DFT results

r2SCAN+SOC gives Mo8ZrHf3 in R3m, #160 (+1.6% (0001) biaxial strain) a density of states within about 0.4 eV of the Fermi level of 0.546 states/eV per atom.
rVV10 gives NbVS4 in P-6m2, #187 (remark: doubtful) a net moment of 0.20 μB per atom.
revTPSS predicts that Nb4Hf3C3N4 in Cm, #8 has a density of states within about 0.4 eV of the Fermi level of 0.327 states/eV per atom.
PBE+U predicts that Na4CrFe3O8 in P-1 has a largest spin moment on one atom of 4.280 μB.
PET-OMat-S (machine-learned potential) gives Ga6BSi2 in P-62m (remark: without LO-TO splitting) a top optical phonon of 301 cm⁻¹.
DFT (r2SCAN) gives InCu2Au2Sb in I4mm, #107 a density of 11.55 g/cm³, a mean distance to the nearest neighbour of 2.697 Å, a lattice constant a of 4.108 Å, a lattice constant c of 12.91 Å and a mean distance from the Sb site to its 9 nearest neighbours of 2.877 Å.
DFT-PBEsol gives MnFePd6 in P4/mmm (+1.5% biaxial strain in the (001) plane) a lattice constant a of 5.507 Å, a lattice constant c of 3.764 Å, a density of 10.90 g/cm³, a mean distance to the nearest neighbour of 2.701 Å, a shortest distance from Mn to its first shell of neighbours of 2.723 Å and a longest distance from Mn to its first shell of neighbours of 2.754 Å.
DFT-PBE predicts that Sc3Ga5N8 in P3m1, #156 (at the lattice parameters of Ga5Al3N8) has a static permittivity of 10.8.
In experiments on unstrained AlTi4N3 (P63/mmc), the volume is 11.33 Å³/atom (diffraction). PET-MAD-S 1.6 (machine-learned potential) predicts that AlTi4N3 MAX phase (uniaxially strained by +2.4% along [11-20]) has a volume of 11.4 Å³ per atom.
PBE0 predicts that YScN2 in P4/mmm (+1.6% uniaxial strain along [110], other dimensions held) has a calculated band gap of 1.71 eV.
DFT (LDA) gives HZO in P-4m2, #115 (+1.6% (001) biaxial strain) a volume of 11.0 Å³ per atom.
DFT-PBE gives Ta2Fe4O9 in P-3c1, #165 a density of states within about 0.4 eV of the Fermi level of 0.533 states/eV per atom, a spin polarisation near the Fermi level of -99.85 % and a largest spin moment on one atom of 3.600 μB.
Experimentally, TiO2 (anatase, I41/amd) has an electron mass of 1 m_e (single crystal). MS2 predicts that titanium dioxide in P6_222, #180 has a mean electron mass of 1.25 electron masses.
When SrO (cubic, Fm-3m) at ambient pressure is measured, the density is 5.1 g/cm³ (298 K). When SrO (rocksalt, Fm-3m) at ambient pressure is measured, a = 5.16 Å (298 K). DFT (r2SCAN) gives rocksalt strontium oxide (external pressure of 6 GPa) a lattice constant a of 5.073 Å, a density of 5.271 g/cm³, a mean distance to the nearest neighbour of 2.537 Å, a shortest distance from O to its first shell of neighbours of 2.537 Å, a longest distance from O to its first shell of neighbours of 2.537 Å and a change in volume of -5.481 %.
DFT-PBE predicts that ZrNbC2 in P4/mmm has a density of 7.182 g/cm³, a mean distance to the nearest neighbour of 2.287 Å, a lattice constant a of 3.244 Å, a lattice constant c of 4.573 Å and a mean distance from the Zr site to its 6 nearest neighbours of 2.291 Å.
DFT (LDA) predicts that PdBaO2 in P4/mmm, #123 has a volume of 15.2 Å³ per atom.
MACE-MPA-0 (machine-learned potential) predicts that CuSnO2 in P4mm (remark: doubtful: it includes the strain energy of another functional's geometry) has an energy of formation of -0.95 eV per atom.
DFT-PBE predicts that NiPdPtFe in Pmmm, #47 (uniaxially strained by +2% along [001]) has a density of states within about 0.2 eV of the Fermi level of 0.833 states/eV per atom, a mean Fermi velocity of 3.060 10⁵ m/s, a spin polarisation near the Fermi level of -58.68 %, a largest spin moment on one atom of 3.158 μB, an energy relative to the unstrained cell of 2.853 meV/atom and a uniaxial stress, positive in tension of 3.318 GPa.
DFT (r2SCAN) predicts that ZrAl2CaO6 in R32, #155 has a mean electron mass of 1.40 electron masses.
DFT-PBE gives TaScPb2S6 in C2/m, #12 (uniaxially strained by +1% along [100]) a hole mass (harmonic mean over directions) of 0.489 m_e, an energy relative to the unstrained cell of 0.532 meV/atom and a uniaxial stress, positive in tension of 0.771 GPa.
PET-OMat-S (machine-learned potential) predicts that AlGa2ScN4 in P-42m, #111 has a shear modulus (Hill average) of 75.98 GPa, a Young's modulus (Hill average) of 196.8 GPa, an elastic constant C11 of 228.0 GPa, an elastic constant C12 of 128.7 GPa, an elastic constant C13 of 125.1 GPa and an elastic constant C33 of 224.1 GPa.
rVV10 gives SbBN2 in Pmma, #51 a density of 4.938 g/cm³, a mean distance to the nearest neighbour of 1.624 Å, a lattice constant a of 6.369 Å, a lattice constant b of 2.834 Å, a lattice constant c of 5.985 Å and a mean distance from the Sb site to its 3 nearest neighbours of 2.186 Å.
SevenNet-l3i5 (machine-learned potential) gives Ga2PAs in Pm (+2.4% biaxial strain in the (010) plane) a volume of 22.9 Å³ per atom.
WC gives cadmium pyroniobate in Fd-3m, #227 a calculated smallest direct gap of 2.337 eV.
DFT-PBEsol predicts that Ti2ZrHfS8 in Pm, #6 (-2.4% (001) biaxial strain) has a calculated band gap of 0.31 eV.
DFT-PBEsol predicts that Fe3Ni2Pt in P3m1, #156 has a density of states within about 0.2 eV of the Fermi level of 0.831 states/eV per atom, a spin polarisation near the Fermi level of -58.23 % and a largest spin moment on one atom of 2.786 μB.
In the lab, BP (F-43m) shows a smallest direct gap of 4.25 eV (film, photo- and electroreflectance). PBE0 predicts that zincblende boron phosphide has a calculated smallest direct gap of 5.050 eV.
In experiments on MgGeN2 (Pna21), the band gap is 4.28 eV (film, optical transmittance). hybrid DFT (HSE06) predicts that magnesium germanium nitride in P3m1, #156 (-0.5% (0001) biaxial strain) has a calculated smallest direct gap of 1.511 eV.
DFT-PBEsol gives Co3ZrB2 in P6/mmm, #191 (uniaxially strained by -1% along [11-20]) a density of states within about 0.2 eV of the Fermi level of 0.544 states/eV per atom, an energy relative to the unstrained cell of 0.941 meV/atom and a uniaxial stress, positive in tension of -3.305 GPa.
DFT-PBE gives an ultrathin sheet of ReMoSe4 (at the lattice parameters of MoReS4) a density of states within about 0.2 eV of the Fermi level of 0.371 states/eV per atom.
DFT-PBE predicts that Ba3HfZr2O9 in P4/mmm (remark: doubtful) has a hole mass (harmonic mean over directions) of 1.221 m_e.
rigid-ion Morse (force field) gives zirconium titanate in P-4m2, #115 (external pressure of 4 GPa) a volume of 10.9 Å³ per atom.